Computed values

crystal  symmetry  system  lab value  method  remark  result
tetragonal GeO2  -  -  volume = 9.23 Å³/atom (diffraction)  LDA  -  volume 9.2 Å³/atom
Zr2NbN3  P-6m2  -  -  PET-MAD-S 1.6 (machine-learned potential)  -  volume 11.9 Å³/atom
CdHgZnTe3  P3m1  -2.4% biaxial strain in the (0001) plane  -  PBEsol  doubtful: the gap is so narrow that the bands may be crossed or inverted  theoretical minimum vertical band gap 0.064 eV
Cs2RbI3  I4/mmm  -  -  PBEsol  -  elastic modulus C13 2.66 GPa; elastic modulus C33 25.63 GPa; elastic modulus C44 2.26 GPa
KLaTi2O6  Amm2  -0.5% biaxial strain in the (001) plane  -  PW91  -  strain energy per atom 0.753 meV/atom; average of the two in-plane principal stresses (tension taken as positive) -1.909 GPa
Ba2MnMoO6  Fm-3m  +3% biaxial strain in the (001) plane  -  PBEsol  -  total magnetic moment per atom 0.40 Bohr magnetons per atom
AlBN2  P-6m2  at 1 GPa  -  PBE+D3(BJ)  doubtful  reciprocal of the direction-averaged inverse hole effective mass 1.863 mₑ
MoCr3O8  Cmmm  at 3 GPa  -  PBE  -  longest O–neighbour distance in the first coordination sphere 1.974 Å; relative volume change -1.357 %
MgZnHgTe3  Imm2  -  -  PBEsol+D3  -  theoretical band gap Eg 0.69 eV
WC-type NbN  -  -1.6% biaxial strain in the (10-10) plane  -  PBE  -  lowest Γ-point phonon frequency excluding acoustic modes (imaginary reported as negative) 526.1 cm^-1
MnCoSn2  Fm-3m  -2.4% biaxial strain in the (111) plane  -  LAK  not the ground state  theoretical band gap Eg 0.00 eV
zinc blende AlAs  -  -  volume = 22.67 Å³/atom (diffraction)  r2SCAN  -  volume 22.9 Å³/atom
MnCoSn4  I422  +2.25% biaxial strain in the (110) plane  -  PBE  doubtful  volume 20.1 Å³/atom
Sr2BiNbO6  Pmm2  at 12 GPa  -  SevenNet-0 (machine-learned potential)  -  volume 14.7 Å³/atom
NaOH  Pbcm  -  -  HSE06@PBE  -  theoretical minimum vertical band gap 5.214 eV
Al2TaNbO8  Cm  -  -  HSE06@PBE  -  theoretical minimum vertical band gap 5.854 eV